Simulation summary

compound	symmetry	system	method	result	lab value
ZrGeTe4	Cmc2_1	point defect V_Te⁰ (site 1 of 4), supercell of 36 atoms	HSE06	theoretical widest gap near the Fermi level 1.174 eV; theoretical gap between filled and empty levels 1.174 eV	ZrGeTe4 (Cmc21): optical gap 0.5 eV (roughly, an indirect gap, at room temperature, from a Tauc plot, on bulk flakes)
ordered Mg0.25Zn0.75S (11-20)	P3m1	thickness t = 9.6 Å	PBEsol	ionization energy 6.15 eV	-
monoclinic InSe	C2/m	2D sheet, 1 layer thick	r2SCAN+D3(BJ)	ionization energy 5.66 eV	-
ordered YAl0.5Ga0.5O3	R-3	-	PW91	hole mass (harmonic mean over directions) 1.037 m_e	-